Calculated properties

[PBEsol+DMFT] Fe6AlGaGe4 (space group Immm): largest lasting magnetic moment of any d shell in the paramagnetic regime = 1.333 Bohr magnetons, max. instantaneous d moment = 2.070 Bohr magnetons, quasi-particle mass in units of the bare band mass = 3.163
[r²SCAN] K4SeSO6 (space group P3m1), -2% biaxial strain in the (0001) plane: strain along the (0001) plane normal = 2.134 %
[PBEsol] Cd2YPO6 (space group R-3): ΔEf = -2.05 eV per atom
[PET-OMAD-S (machine-learned potential)] Ba2SrAl2As4 (space group C2/m): volume per atom = 27.4 Å³ per atom
[PBEsol] RbHS (space group Cmcm), +2% biaxial strain in the (001) plane: strain energy per atom = 1.338 meV/atom, avg. in-plane stress (+ = tension) = 0.424 GPa
[r²SCAN] LaTaO4 (space group I41/a): ΔEf = -3.55 eV per atom
[HSE06] Ti2GeO (space group R-3m): density of electronic states g(E) within roughly 0.2 eV on either side of the Fermi level = 0.518 states/eV per atom, Fermi velocity averaged over the Fermi surface = 3.725 10⁵ m/s
[PBEsol] Hg4S3Te (space group R3m), on the lattice of Cd4S3Te: computed VBM–CBM gap = 0.00 eV
[PET-MAD-S 1.6 (machine-learned potential)] TiWN (space group Imma): lowest ω_opt(Γ) (< 0 if imaginary) = 129.4 cm^-1
[revPBE0] LaCuO3 (space group Ama2) (remark: without LO-TO splitting): highest-frequency Γ mode without LO–TO splitting = 672 cm^-1
[mBEEF] MoAl4 (space group I4/m), on the lattice of CoAl4: density of electronic states g(E) within roughly 0.2 eV on either side of the Fermi level = 0.591 states/eV per atom
[WC] SnHf3CGe3 (space group P3m1): density of electronic states g(E) within roughly 0.2 eV on either side of the Fermi level = 0.204 states/eV per atom
[PBEsol] La2O2Se (space group I4/mmm), -1% biaxial strain in the (001) plane: volume per atom = 19.7 Å³ per atom; vs experimental value: unstrained La2O2Se (P-3m1): volume = 20.44 Å³/atom (diffraction)
[WC] Mg2PdIn (space group P4/mmm): computed VBM–CBM gap = 0.00 eV
[r²SCAN] BaAl3Si (space group I4mm) (remark: doubtful: two programs disagree under PBEsol): mean nearest-neighbour distance = 2.807 Å
[M06-SX] NaAgPtBr6 (space group P312): computed VBM–CBM gap = 2.23 eV
[RPA@r2SCAN] B3 MgO: E − E_rocksalt = 154.7 meV/atom
[r2SCAN+rVV10] HfTiPd2W2 (space group Imm2): density of electronic states g(E) within roughly 0.2 eV on either side of the Fermi level = 0.951 states/eV per atom
[rev-vdW-DF2] Sn3Ge3Se2Te4 (space group Cm), at 3 GPa: computed VBM–CBM gap = 0.26 eV
[PBEsol+D3] In3Al3P5Bi (space group Cm): electron effective mass m* = 0.14 m_e
[HSE12s] Ti7InN2 (space group Fm-3m): computed VBM–CBM gap = 0.00 eV
[PET-MAD-S 1.6 (machine-learned potential)] Nb2WSi6 (space group C222) (remark: without LO-TO splitting): highest-frequency Γ mode without LO–TO splitting = 411 cm^-1
[HSE06] Cu2HgGeS2Te2 (space group Fmm2), -0.8% biaxial strain in the (010) plane (remark: doubtful): computed VBM–CBM gap = 0.61 eV
[PBEsol] K2LiAs (space group R3m), on the lattice of K2LiSb: computed VBM–CBM gap = 0.30 eV
[PBEsol] B2PAs (space group Pmc21), +1.2% biaxial strain in the (001) plane: computed VBM–CBM gap = 0.65 eV
[r²SCAN] pseudobrookite-type Al2TiO5, +1% uniaxial strain along [001]: strain energy per atom = 0.711 meV/atom, axial stress under uniaxial loading (tensile positive) = 2.213 GPa
[HISS] CaAgCdSi2 (space group I-4m2): B0 = 72 GPa
[HSE06] LiHSe (space group Cc), -1.6% uniaxial strain along [001]: lowest ω_opt(Γ) (< 0 if imaginary) = 80.77 cm^-1
[PET-OMat-S (machine-learned potential)] MgCo5 (space group P-62m): C44 = 50.71 GPa, Poisson's ratio from the Hill-averaged bulk and shear moduli = 0.324, aggregate compressional wave velocity VP = 4.814 km/s, polycrystalline shear wave velocity = 2.455 km/s, elastic-constant Debye temperature TD = 359.7 K
[r2SCAN+D3(BJ)-ATM] ZnGa2O4 spinel, -1% uniaxial strain along [111] (remark: without LO-TO splitting): highest-frequency Γ mode without LO–TO splitting = 719 cm^-1; vs experimental value: unstrained ZnGa2O4 (Fd-3m): highest zone-centre phonon = 714 cm⁻¹ (Raman)
[rSCAN] NiRh2Ga3 (space group P4/mmm): density of electronic states g(E) within roughly 0.2 eV on either side of the Fermi level = 0.457 states/eV per atom
[MACE-MPA-0 (machine-learned potential)] BaNi3Ag2 (space group P6/mmm): ΔEf = 0.12 eV per atom